Computed values

We ran MS-B86bl on SrBeAsH (11-20) (space group P3m1) (slab thickness = 5.9 Å) and found that its theoretical bandgap energy is 1.36 eV.

We ran DFT-HSE06 on CoAsO4 (space group Imma) and found that its theoretical bandgap energy is 4.22 eV.

When Zr8Ga2BC (space group P422) is calculated with DFT (LDA), the theoretical bandgap energy is 0.00 eV.

We ran MS-PBEl on TiAu8 (space group I4/mmm) and found that its theoretical bandgap energy is 0.00 eV.

When Cd2OSe (100) (space group Pnma) (slab thickness = 15.0 Å) is calculated with PBEsol+D3 (remark: doubtful: the gap is so narrow that the bands may be crossed or inverted), the theoretical bandgap energy is 0.03 eV.

When a two-dimensional structure of HfZrPtSe6 (space group Cm) (2-layer-thick film) is calculated with HSE12+SOC, the theoretical bandgap energy is 1.40 eV.

We ran DFT-HSE06 on the (010) surface of CoCrP2 (space group P21/m) (6.1 Å film) and found that its theoretical bandgap energy is 0.00 eV.

When BaPbCr2O8 (space group I-4) is calculated with mBJ, the theoretical bandgap energy is 2.96 eV.

When the (101) surface of Rh3Si (space group I4/mcm) (8.6 Å film) is calculated with r2SCAN+SOC, the theoretical bandgap energy is 0.00 eV.

We ran DFT-HSE06 on corundum-type In2S3 (10-10) (slab thickness = 3.8 Å) and found that its theoretical bandgap energy is 2.96 eV. When bulk In2S3 (beta, tetragonal, I41/amd) is measured, the band gap is 2.0 eV (single crystal, optical absorption).

We ran r2SCAN+D3(BJ) on the (010) surface of HfZrGe2 (space group Pmc21) (10.7 Å film) and found that its theoretical bandgap energy is 0.00 eV.

When Ti4Co3 (space group P63/m) is calculated with MS-B86bl, the theoretical bandgap energy is 0.00 eV.

We ran DFT-HSE06 on ordered In0.5Ga1.5NSb (010) (space group Cm) (slab thickness = 5.7 Å) and found that its theoretical bandgap energy is 1.26 eV.

We ran DFT (LDA) on TlO3Cl (11-20) (space group R3m) (slab thickness = 11.9 Å) and found that its theoretical bandgap energy is 3.88 eV.

We ran HSE03 on a (11-20) film of BeZnS2 (about 7 Å thick ({110} on the underlying cubic axes)) and found that its theoretical bandgap energy is 3.95 eV.

When TiNb2C (10-10) (space group P63/mmc) (slab thickness = 13.3 Å) is calculated with HISS, the theoretical bandgap energy is 0.00 eV.

We ran DFT-PBEsol on CuAuAg3 (space group C2/c) and found that its theoretical bandgap energy is 0.00 eV.

When a (010)-oriented slab of TiPt2 (~8 Å thick, outermost Pt replaced by Pd) is calculated with DFT-HSE06, the theoretical bandgap energy is 0.00 eV.

When ordered CoNiGe0.5Si1.5 (space group Fmm2) is calculated with DFT-HSE06, the theoretical bandgap energy is 0.00 eV.

When CaBiBS4 (space group C2/m) is calculated with r2SCAN+D3(BJ), the theoretical bandgap energy is 2.09 eV.

When CaLa2ZrO6 (10-10) (space group R-3) (slab thickness = 5.2 Å) is calculated with DFT-HSE06, the theoretical bandgap energy is 4.04 eV.

We ran DFT-HSE06 on the (100) surface of Hf2NiSi2 (space group P4/mbm) (6.1 Å film) and found that its theoretical bandgap energy is 0.17 eV.

We ran DFT-HSE06 on YFe2Ge2 (100) (space group I4/mmm) (slab thickness = 5.9 Å) and found that its theoretical bandgap energy is 0.00 eV. Measurements on bulk YFe2Ge2 (I4/mmm) find a band gap of 0 eV (a metal, no gap).

We ran r2SCAN+D3(BJ)-ATM on the (100) surface of Ti2NbCN2 (space group I4mm) (4.6 Å film) and found that its theoretical bandgap energy is 0.00 eV.

When Au2Ag12In5 (110) (space group C2/m) (slab thickness = 13.3 Å) is calculated with DFT-PBEsol, the theoretical bandgap energy is 0.00 eV.

When Sc2BiSbTe6 (space group Cm) is calculated with rev-vdW-DF2, the theoretical bandgap energy is 0.45 eV.

We ran DFT-HSE06 on LaBiO2Te (space group I4mm) and found that its theoretical bandgap energy is 1.42 eV.

When Ta4WC5 (100) (space group C2/m) (slab thickness = 9.0 Å) is calculated with DFT-HSE06, the theoretical bandgap energy is 0.00 eV.

We ran DFT-PBEsol on RbAuS2 (100) (space group Cmcm) (slab thickness = 14.2 Å) and found that its theoretical bandgap energy is 0.44 eV.

We ran HISS on Cs2CaI4 (space group I4/mmm) and found that its theoretical bandgap energy is 5.12 eV.

When the (001) surface of NpAs (space group Fm-3m) (8.6 Å film) is calculated with PBEsol+SOC, the theoretical bandgap energy is 0.00 eV.

We ran HSE06+D3(BJ) on ordered TiSnS0.5Se3.5 (space group Cm) and found that its theoretical bandgap energy is 0.00 eV.